1. chalcopyrite AgGaTe2, Hg_Ga, 1-in-8 replacement: rVV10 (remark: doubtful: it includes the strain energy of another functional's geometry) substitution energy E_sub 1.04 eV
2. Cs8SeCl5Br2 (Imma, #74), middle impurity pair: HSE12s calculated largest gap near EF 2.564 eV, calculated electronic gap between occupied and empty levels 1.411 eV, M_tot per cell 2 μ_B, highest spin moment of any atom 0.868 μ_B
3. L12 MnNi3 (Pm-3m, #221), Pt_Ni, 1-in-24 replacement: PBEsol+DMFT largest paramagnetic-state d-shell local moment at long times 3.475 μ_B, largest instantaneous d-shell moment m_inst 3.649 μ_B
4. Y2Au3Zn4Al (C222, #21), Hg_Au (8-fold site), 1-in-9 replacement: DFT-r2SCAN DOS near EF (about ±0.4 eV) 0.436 states/eV per atom
5. InGeBr3 (R-3, #148), (10-11) slab, 12.2 Å thick layer: DFT-HSE06 EA 3.17 eV
6. LaNi2In (R-3m): DFT-r2SCAN average volume per atom 20.1 A^3/atom
7. Ti2TaMo3 (P4mm): EAM (force field) lowest zone-centre optic mode frequency (negative when imaginary) 94.62 cm^-1
8. Co2Pd (P-62m, #189), (10-10) slab, 7.8 Å thick layer: MEAM (force field) surface energy σ 2.08 J m-2
9. Ni2CuAl (I4/mmm, #139): DFT-HSE06 (remark: doubtful: it includes the strain energy of another functional's geometry) ΔEf -0.39 eV/atom; vs measured: Ni2CuAl (alloy, Pm-3m): formation enthalpy = -155.6 kJ/mol (high-temperature direct reaction calorimetry)
10. Au3Ge2 (P-1, #2), (010) slab, 5.3 Å thick layer: DFT-PBEsol vacuum work function 4.53 eV
11. CrRh6Pd (P4/mmm, #123): DFT-PBEsol average volume per atom 13.4 A^3/atom
12. CsKNiCl5 (Imm2, #44): SevenNet-l3i5+D3(BJ) (machine-learned potential) highest Gamma-point phonon wavenumber of the calculated cell 338.0 cm^-1